{"formula": "TiSF2", "sg": "P4/mmm", "case": "on the lattice of HfSF2", "xc": "AM05", "bulk modulus [GPa]": 47}
{"formula": "Al2SiO5", "sg": "Cmcm", "observed": "Al2SiO5 (P-1): volume 9.19 Å³/atom (diffraction)", "xc": "PBE+D3", "volume [Å³ per atom]": 9.4}
{"formula": "ordered Hg0.2Zn0.8S", "sg": "I-4m2", "xc": "MACE-MPA-0 (machine-learned potential)", "shear modulus (Hill average) [GPa]": 26.98, "Young's modulus (Hill average) [GPa]": 71.20, "elastic constant C11 [GPa]": 110.5, "elastic constant C12 [GPa]": 28.77, "elastic constant C13 [GPa]": 56.02, "elastic constant C33 [GPa]": 89.51}
{"formula": "V3SSe2Te3", "case": "sheet, on the lattice of Pt3SSe2Te3", "xc": "GGA-PBEsol", "spin polarisation near the Fermi level [%]": 78.10, "largest spin moment on one atom [μB]": 1.481}
{"formula": "BiSbO2Te2", "sg": "Cmmm", "case": "at 1.5 GPa", "xc": "optB88-vdW", "volume [Å³ per atom]": 24.9}
{"formula": "γ′-TaCo3", "case": "+1.5% biaxial strain in the (110) plane", "observed": "unstrained TaCo3 (Pm-3m): volume 12.36 Å³/atom (diffraction)", "xc": "CHGNet 0.3.0 (machine-learned potential)", "volume [Å³ per atom]": 12.2}
{"formula": "Ir2GeSi", "sg": "Pmn21", "xc": "GGA-PBEsol", "density of states within about 0.2 eV of the Fermi level [states/eV per atom]": 0.512}
{"formula": "Sr2TiRuO6", "sg": "P4/mmm", "case": "-1.5% biaxial strain in the (001) plane", "xc": "GGA-PBEsol", "remark": "doubtful", "spin polarisation near the Fermi level [%]": 22.06, "largest spin moment on one atom [μB]": 0.392}
{"formula": "Co5Pd", "sg": "R32", "case": "-1% uniaxial strain along [1-100]", "xc": "SCAN", "net moment [μB per atom]": 1.56}
{"formula": "AuZn3", "sg": "R-3m", "case": "on the lattice of AuAg3", "xc": "GGA-PBE", "mean distance to the nearest neighbour [Å]": 2.924, "mean distance from the Zn site to its 12 nearest neighbours [Å]": 2.932}
{"formula": "ZrSiO4", "sg": "P321", "xc": "PBE0@PBE", "theoretical smallest direct gap [eV]": 7.127}
{"formula": "B1 LiH", "case": "-1.5% uniaxial strain along [110]", "xc": "GGA-PBE", "theoretical smallest direct gap [eV]": 2.925}
{"formula": "Li2O", "sg": "Fm-3m", "case": "+0.8% biaxial strain in the (111) plane", "xc": "HSE06@PBE", "theoretical smallest direct gap [eV]": 6.987}
{"formula": "LaAgSeTe", "sg": "P21/c", "xc": "PBEsol+D3(BJ)", "volume [Å³ per atom]": 24.8}
{"formula": "TiRuWN3", "sg": "Pm", "xc": "LDA", "density of states within about 0.4 eV of the Fermi level [states/eV per atom]": 0.441}
{"formula": "Fe3CoPt3Ni5", "sg": "Pmm2", "xc": "EAM (force field)", "remark": "without LO-TO splitting", "top optical phonon [cm⁻¹]": 289}